clinoenstatite-type magnesium metagermanate / DFT-r2SCAN / average volume per atom: 10.9 Å3/atom; vs experiment: volume 10.88 Å³/atom (293 K, diffraction)
TbTl (space group Pm-3m) / DFT-r2SCAN / average volume per atom: 27.0 Å3/atom; vs experiment: volume 26.58 Å³/atom (diffraction)